Within r2SCAN, a random alloy of Sc5Si2.25Sn0.75 (P63/mcm) is found to have a heat of formation of -0.78 eV atom⁻¹.

Within r2SCAN+rVV10, In7S10 (R32) is found to have a heat of formation of -0.70 eV atom⁻¹.

Within r2SCAN+U, β-NiC2O4 is found to have a heat of formation of -1.30 eV atom⁻¹. As measured, NiC2O4 (P21/c) has a formation enthalpy of -857.1 kJ/mol, or -1.269 eV/atom (National Bureau of Standards tables' recommended value).

Within r2SCAN+rVV10, a random alloy of Mo0.75Cr0.25Te2 (P6_3/mmc) is found to have a heat of formation of -0.25 eV atom⁻¹.